DFT results

B1 PbTe | r²SCAN+rVV10 | bulk over shear modulus 1.62 | longitudinal sound speed 3.16 km/s | transverse sound speed 1.84 km/s | mean sound speed 2.04 km/s | Debye temperature 187 K | minimum lattice thermal conductivity 0.36 W/(m K); vs measured: longitudinal speed of sound = 2910 m/s (rock-salt, ultrasonic), transverse speed of sound = 1600 m/s, or 1.6 km/s (NaCl type), mean speed of sound = 1.87 km/s (polycrystal, pulse-echo ultrasound), Debye temperature = 135.2 K (rock-salt, from thermal expansion V(T) fit, powder X-ray diffraction)
Ag5VS4F2 in Amm2 | r²SCAN shifted to the HSE06 gap | refractive index at 589 nm (along a) 2.82 | refractive index at 589 nm (along b) 2.71 | refractive index at 589 nm (along c) 3.00
GdPdTl in P-62m | DFT-r2SCAN | magnetisation 1.28 T | spin polarisation at Fermi level -12 %
Ag7Au in Fm-3m | DFT-r2SCAN | reflectance (450 nm) 86 % | reflectance (550 nm) 96 % | reflectance (633 nm) 96 % | reflectance (650 nm) 96 %